With GGA-PBE, we obtain for InBAsSb [#160] (at 2 GPa) a calculated bandgap energy of 0.00 eV.
Calculations on ScGaN2 [#166] with DFT-LDA yield a calculated bandgap energy of 0.69 eV.
With GGA-PBE, we obtain for CdZnS2 [#160] (-3% biaxial strain in the (0001) plane) a calculated bandgap energy of 1.21 eV.
Calculations on Ga5P4As [#82] with HSE yield a calculated bandgap energy of 2.23 eV. Measurements on Ga5P4As (alloy, F-43m) find a band gap of 2.2 eV (300 K).
With GGA-PBEsol, we obtain for FeNiN [#123] (+1.5% biaxial strain in the (001) plane) a calculated bandgap energy of 0.00 eV.
With revPBE+D3(BJ), we obtain for paraguanajuatite (dibismuth triselenide) (+3% biaxial strain in the (0001) plane) (remark: doubtful: the gap is so narrow that the bands may be crossed or inverted) a calculated bandgap energy of 0.07 eV. When unstrained Bi2Se3 (quintuple-layer structure, R-3m) is measured, the band gap is 0.3 eV (ARPES).
Calculations on Co3NiSi4 [#146] (at 1.5 GPa) with RPBE yield a calculated bandgap energy of 0.00 eV.
Calculations on Li3SeS2 [#123] (at 20 GPa) with r²SCAN yield a calculated bandgap energy of 0.00 eV.